{"formula": "orthorhombic Sr2Pr2NiCrO8", "sg": "Amm2", "xc": "r2SCAN+U", "formation energy [eV/atom]": -2.88}
{"formula": "LiMn2SnS6", "sg": "P-31m", "xc": "r²SCAN", "calculated band gap [eV]": 0.00}
{"formula": "La2UO6", "sg": "Immm", "xc": "r²SCAN", "calculated least direct gap [eV]": 2.12}
{"formula": "hexagonal Na2ZrF6 (sodium hexafluorozirconate(IV))", "sg": "P-62m", "xc": "r²SCAN", "bulk modulus [GPa]": 70}
{"formula": "tetragonal ZnMnTe2", "sg": "P-4m2", "xc": "r²SCAN", "calculated band gap [eV]": 1.87, "experiment": "ZnMnTe2 (alloy, F-43m): optical gap = 2.0 eV (UV-vis-NIR absorption edge)"}
{"formula": "Ac2ThSnSe3", "sg": "Cc", "xc": "HSE06", "calculated least direct gap [eV]": 0.61}
{"formula": "tetragonal BeB2S4", "sg": "I-4", "xc": "r²SCAN", "volume [Å³/atom]": 14.1}
{"formula": "orthorhombic Ca2HfO4", "sg": "Pbam", "xc": "r²SCAN", "formation energy [eV/atom]": -3.53}